Q: What does PET-MAD-S 1.6 (machine-learned potential) give for RbZn2Cl5 [C2]?
A: The Voigt–Reuss–Hill shear modulus is 3.90 GPa, the Hill Young's modulus EH is 10.22 GPa, the Poisson's ratio (Voigt–Reuss–Hill average) is 0.309, the longitudinal wave velocity of the polycrystalline aggregate is 2.200 km/s, the transverse acoustic velocity vT in polycrystalline form is 1.156 km/s and the Debye temperature (elastic) is 126.8 K.

Q: What does MACE-MPA-0 (machine-learned potential) give for InAl4PAs4 [Imm2]?
A: The Voigt–Reuss–Hill shear modulus is 33.35 GPa, the Hill Young's modulus EH is 87.57 GPa, the Poisson's ratio (Voigt–Reuss–Hill average) is 0.313, the empirical Vickers hardness estimate is 5.036 GPa, the longitudinal wave velocity of the polycrystalline aggregate is 5.641 km/s and the transverse acoustic velocity vT in polycrystalline form is 2.944 km/s.

Task: estimate the PET-OMat-S (machine-learned potential) result for LuRh2Ni [P4/mmm].
Answer: Voigt–Reuss–Hill shear modulus 65.04 GPa, Hill Young's modulus EH 171.2 GPa, elastic stiffness coefficient c11 209.2 GPa, elastic stiffness coefficient c12 112.7 GPa, elastic stiffness coefficient c13 137.4 GPa and elastic stiffness coefficient c33 206.8 GPa

Q: What does DFT-PBEsol give for Rb5AuO2Se [P4/mmm]?
A: The Voigt–Reuss–Hill shear modulus is 10.41 GPa, the Hill Young's modulus EH is 27.26 GPa, the elastic stiffness coefficient c11 is 43.79 GPa, the elastic stiffness coefficient c12 is 7.68 GPa and the elastic stiffness coefficient c13 is 13.40 GPa.

Q: What does PET-MAD-S 1.6+D3(BJ) (machine-learned potential) give for Fr2ZrH6 [P-3m1]?
A: The Voigt–Reuss–Hill shear modulus is 8.23 GPa, the Hill Young's modulus EH is 20.94 GPa, the elastic stiffness coefficient c11 is 32.19 GPa, the elastic stiffness coefficient c12 is 10.92 GPa, the elastic stiffness coefficient c13 is 12.02 GPa and the elastic stiffness coefficient c33 is 14.82 GPa.

Task: estimate the SevenNet-0 (machine-learned potential) result for IrCo3Si8 [Cmmm].
Answer: Voigt–Reuss–Hill shear modulus 14.91 GPa, Hill Young's modulus EH 43.41 GPa, Poisson's ratio (Voigt–Reuss–Hill average) 0.455, longitudinal wave velocity of the polycrystalline aggregate 5.498 km/s, transverse acoustic velocity vT in polycrystalline form 1.573 km/s and Debye temperature (elastic) 223.6 K

Task: estimate the DFT-PBEsol result for ordered Cd0.25Zn0.75Te [I-42m].
Answer: Voigt–Reuss–Hill shear modulus 20.93 GPa, Hill Young's modulus EH 54.83 GPa, elastic stiffness coefficient c11 65.87 GPa, elastic stiffness coefficient c12 39.20 GPa and elastic stiffness coefficient c13 39.06 GPa

Task: estimate the MACE-MPA-0 (machine-learned potential) result for Cu4As6N12O [I-43m].
Answer: Voigt–Reuss–Hill shear modulus 28.18 GPa, Hill Young's modulus EH 77.07 GPa, elastic stiffness coefficient c11 122.5 GPa, elastic stiffness coefficient c12 84.15 GPa, elastic stiffness coefficient c44 36.46 GPa and Poisson's ratio (Voigt–Reuss–Hill average) 0.367

Q: What does PET-OMat-S (machine-learned potential) give for VIr4Co3 [I4/mmm]?
A: The Voigt–Reuss–Hill shear modulus is 155.7 GPa, the Hill Young's modulus EH is 383.1 GPa, the elastic stiffness coefficient c11 is 377.2 GPa, the elastic stiffness coefficient c12 is 151.1 GPa, the elastic stiffness coefficient c13 is 174.3 GPa and the elastic stiffness coefficient c33 is 380.1 GPa.

Task: estimate the DFT-r2SCAN result for In4NSb3 [I-42m].
Answer: Voigt–Reuss–Hill shear modulus 24.84 GPa, Hill Young's modulus EH 65.02 GPa, elastic stiffness coefficient c11 80.36 GPa, elastic stiffness coefficient c12 45.09 GPa, elastic stiffness coefficient c13 45.63 GPa and elastic stiffness coefficient c33 76.89 GPa

Q: What does PET-OMAD-S (machine-learned potential) give for Sr2GePtO6 [Fm-3m]?
A: The Voigt–Reuss–Hill shear modulus is 92.11 GPa, the Hill Young's modulus EH is 232.2 GPa, the elastic stiffness coefficient c11 is 300.9 GPa, the elastic stiffness coefficient c12 is 91.94 GPa, the elastic stiffness coefficient c44 is 84.67 GPa and the Poisson's ratio (Voigt–Reuss–Hill average) is 0.261.

Task: estimate the PET-OMAD-S (machine-learned potential) result for Ca3Cu2Cd2P4 [P-3m1] (on the lattice of Ca3Cu2Zn2P4).
Answer: Voigt–Reuss–Hill shear modulus 51.41 GPa, Hill Young's modulus EH 130.3 GPa, elastic stiffness coefficient c11 188.9 GPa, elastic stiffness coefficient c12 70.74 GPa, elastic stiffness coefficient c13 59.34 GPa and elastic stiffness coefficient c33 112.8 GPa

Q: What does EAM (force field) give for FePt8 [I4/mmm]?
A: The Voigt–Reuss–Hill shear modulus is 72.92 GPa, the Hill Young's modulus EH is 201.6 GPa, the elastic stiffness coefficient c11 is 391.5 GPa, the elastic stiffness coefficient c12 is 208.6 GPa, the elastic stiffness coefficient c13 is 251.6 GPa and the elastic stiffness coefficient c33 is 359.1 GPa.

Task: estimate the MACE-MPA-0 (machine-learned potential) result for Mg2Y2Rh4SnSi3 [P-1] (P-1 site ordering, fraction of unlike pairs = 42%).
Answer: Voigt–Reuss–Hill shear modulus 54.49 GPa, Hill Young's modulus EH 139.4 GPa, frequency of the highest optical mode at Γ in the computed cell 340.9 cm^-1, total energy with respect to the Cm-ordered phase -5.044 meV/atom, Poisson's ratio (Voigt–Reuss–Hill average) 0.279 and longitudinal wave velocity of the polycrystalline aggregate 5.212 km/s

Q: What does SevenNet-0 (machine-learned potential) give for VFe2B4 [Immm]?
A: The Voigt–Reuss–Hill shear modulus is 90.91 GPa, the Hill Young's modulus EH is 244.2 GPa, the Poisson's ratio (Voigt–Reuss–Hill average) is 0.343, the longitudinal wave velocity of the polycrystalline aggregate is 7.859 km/s, the transverse acoustic velocity vT in polycrystalline form is 3.841 km/s and the Debye temperature (elastic) is 644.3 K.

Task: estimate the PET-OMAD-S (machine-learned potential) result for TiWO5 [Pmc2_1].
Answer: Voigt–Reuss–Hill shear modulus 36.95 GPa, Hill Young's modulus EH 86.76 GPa, Poisson's ratio (Voigt–Reuss–Hill average) 0.174, longitudinal wave velocity of the polycrystalline aggregate 4.481 km/s, transverse acoustic velocity vT in polycrystalline form 2.815 km/s and Debye temperature (elastic) 367.3 K

Task: estimate the SevenNet-0 (machine-learned potential) result for BaPdAgGa [R3m].
Answer: Voigt–Reuss–Hill shear modulus 16.14 GPa, Hill Young's modulus EH 43.51 GPa, elastic stiffness coefficient c11 84.03 GPa, elastic stiffness coefficient c12 48.64 GPa, elastic stiffness coefficient c13 30.45 GPa and elastic stiffness coefficient c33 57.98 GPa

Q: What does MACE-MPA-0 (machine-learned potential) give for LuCuO2 [R-3m]?
A: The Voigt–Reuss–Hill shear modulus is 42.58 GPa, the Hill Young's modulus EH is 115.2 GPa, the elastic stiffness coefficient c11 is 198.0 GPa, the elastic stiffness coefficient c12 is 71.84 GPa, the elastic stiffness coefficient c13 is 92.80 GPa and the elastic stiffness coefficient c33 is 280.9 GPa.

Task: estimate the MACE-MPA-0 (machine-learned potential) result for Fe3Ir [Immm].
Answer: Voigt–Reuss–Hill shear modulus 86.97 GPa, Hill Young's modulus EH 227.6 GPa, Poisson's ratio (Voigt–Reuss–Hill average) 0.308, longitudinal wave velocity of the polycrystalline aggregate 5.189 km/s, transverse acoustic velocity vT in polycrystalline form 2.732 km/s and Debye temperature (elastic) 388.6 K

Task: estimate the DFT-r2SCAN result for rutile SnO2.
Answer: Voigt–Reuss–Hill shear modulus 98.84 GPa, Hill Young's modulus EH 255.9 GPa, total energy with respect to the Pbca structure -63.23 meV/atom, Poisson's ratio (Voigt–Reuss–Hill average) 0.295, longitudinal wave velocity of the polycrystalline aggregate 7.031 km/s and transverse acoustic velocity vT in polycrystalline form 3.793 km/s
As measured, it has a shear modulus of 98 GPa (polycrystal, 293 K), a Young's modulus of 263 GPa (298 K), a Poisson's ratio of 0.29 (single crystal, Voigt-Reuss-Hill average of ultrasonic elastic constants), a longitudinal speed of sound of 7.062 km/s (rutile, 298 K, Hill average from single-crystal constants, ultrasonic pulse) and a transverse speed of sound of 3.75 km/s (rutile, polycrystal).

Q: What does CHGNet 0.3.0 (machine-learned potential) give for Ba3Mn2O3S4 [P63]?
A: The Voigt–Reuss–Hill shear modulus is 11.23 GPa, the Hill Young's modulus EH is 30.74 GPa, the elastic stiffness coefficient c11 is 58.27 GPa, the elastic stiffness coefficient c12 is 36.96 GPa, the elastic stiffness coefficient c13 is 31.35 GPa and the elastic stiffness coefficient c33 is 43.42 GPa.

Task: estimate the SevenNet-0 (machine-learned potential) result for ZnPtF6 [P-31c].
Answer: Voigt–Reuss–Hill shear modulus 20.91 GPa, Hill Young's modulus EH 53.53 GPa, elastic stiffness coefficient c11 57.29 GPa, elastic stiffness coefficient c12 23.93 GPa, elastic stiffness coefficient c13 33.01 GPa and elastic stiffness coefficient c33 78.76 GPa

Task: estimate the PET-OMat-S (machine-learned potential) result for La3Ru2Zn4 [C2/m].
Answer: Voigt–Reuss–Hill shear modulus 20.11 GPa, Hill Young's modulus EH 54.33 GPa, Poisson's ratio (Voigt–Reuss–Hill average) 0.351, longitudinal wave velocity of the polycrystalline aggregate 3.463 km/s, transverse acoustic velocity vT in polycrystalline form 1.661 km/s and Debye temperature (elastic) 197.6 K

Q: What does EAM (force field) give for Fe5Co3Ni6 [Cm]?
A: The Voigt–Reuss–Hill shear modulus is 52.68 GPa, the Hill Young's modulus EH is 141.2 GPa, the Poisson's ratio (Voigt–Reuss–Hill average) is 0.340, the longitudinal wave velocity of the polycrystalline aggregate is 5.040 km/s, the transverse acoustic velocity vT in polycrystalline form is 2.483 km/s and the Debye temperature (elastic) is 370.8 K.

Q: What does SevenNet-0+D3(BJ) (machine-learned potential) give for NaHfPO5 [C2/c]?
A: The Voigt–Reuss–Hill shear modulus is 41.49 GPa, the Hill Young's modulus EH is 105.8 GPa, the Poisson's ratio (Voigt–Reuss–Hill average) is 0.275, the longitudinal wave velocity of the polycrystalline aggregate is 5.100 km/s, the transverse acoustic velocity vT in polycrystalline form is 2.841 km/s and the Debye temperature (elastic) is 404.6 K.

Task: estimate the rev-vdW-DF2 result for Hf2PtS6 [R-3] (lattice fixed to that of Hf2PtSe6).
Answer: Voigt–Reuss–Hill shear modulus 11.89 GPa, Hill Young's modulus EH 27.80 GPa, elastic stiffness coefficient c11 82.66 GPa, elastic stiffness coefficient c12 21.35 GPa and elastic stiffness coefficient c13 -0.70 GPa

Q: What does MACE-MPA-0 (machine-learned potential) give for NpSb [Fm-3m]?
A: The Voigt–Reuss–Hill shear modulus is 33.70 GPa, the Hill Young's modulus EH is 84.43 GPa, the elastic stiffness coefficient c11 is 164.9 GPa, the elastic stiffness coefficient c12 is 2.95 GPa, the elastic stiffness coefficient c44 is 16.97 GPa and the Poisson's ratio (Voigt–Reuss–Hill average) is 0.253.

Task: estimate the SevenNet-0 (machine-learned potential) result for Zr3IrCoNiAl3 [P-62m].
Answer: Voigt–Reuss–Hill shear modulus 19.12 GPa, Hill Young's modulus EH 54.73 GPa, frequency of the highest optical mode at Γ in the computed cell 279.2 cm^-1, total energy with respect to the P-6-ordered phase -4.586 meV/atom, Poisson's ratio (Voigt–Reuss–Hill average) 0.431 and longitudinal wave velocity of the polycrystalline aggregate 4.638 km/s

Task: estimate the SevenNet-0 (machine-learned potential) result for In2Ga2AsSb3 [R-3m] (lattice fixed to that of In2Ga2PSb3).
Answer: Voigt–Reuss–Hill shear modulus 12.26 GPa, Hill Young's modulus EH 34.20 GPa, elastic stiffness coefficient c11 70.84 GPa, elastic stiffness coefficient c12 43.32 GPa, elastic stiffness coefficient c13 47.02 GPa and elastic stiffness coefficient c33 69.06 GPa

Task: estimate the SevenNet-0 (machine-learned potential) result for MgTiO3 [Cmcm].
Answer: Voigt–Reuss–Hill shear modulus 46.76 GPa, Hill Young's modulus EH 127.6 GPa, Poisson's ratio (Voigt–Reuss–Hill average) 0.364, longitudinal wave velocity of the polycrystalline aggregate 7.359 km/s, transverse acoustic velocity vT in polycrystalline form 3.402 km/s and Debye temperature (elastic) 531.8 K
In the lab, MgTiO3 (R-3) shows a Debye temperature of 687 K (from elastic constants, from the density and sound velocities measured by Liebermann). In the lab, MgTiO3 (ilmenite structure, R-3) shows a longitudinal speed of sound of 8.38 km/s (polycrystal) and a transverse speed of sound of 4.49 km/s (polycrystal).

Task: estimate the MACE-MPA-0 (machine-learned potential) result for SnCd3SSe3 [I4mm].
Answer: Voigt–Reuss–Hill shear modulus 24.33 GPa, Hill Young's modulus EH 63.58 GPa, elastic stiffness coefficient c11 93.06 GPa, elastic stiffness coefficient c12 31.54 GPa, elastic stiffness coefficient c13 35.52 GPa and elastic stiffness coefficient c33 103.8 GPa

Q: What does DFT-PBEsol give for CdSiO3 [R-3c]?
A: The Voigt–Reuss–Hill shear modulus is 123.0 GPa, the Hill Young's modulus EH is 315.7 GPa, the Poisson's ratio (Voigt–Reuss–Hill average) is 0.284, the longitudinal wave velocity of the polycrystalline aggregate is 7.755 km/s, the transverse acoustic velocity vT in polycrystalline form is 4.262 km/s and the Debye temperature (elastic) is 673.9 K.